## cubic CrMnRhSi [F-43m]
r2SCAN results
log moment slope with log volume: 1.57

## LaMnO3 [C2/c]
r2SCAN+U results
log moment slope with log volume: 0.25
hydrostatic bulk modulus: 170 GPa
lab value: LaMnO3 (Pnma): bulk modulus = 97 GPa (XRD equation of state)

## orthorhombic Sr6MgPd [Amm2]
r2SCAN results
log moment slope with log volume: 0.30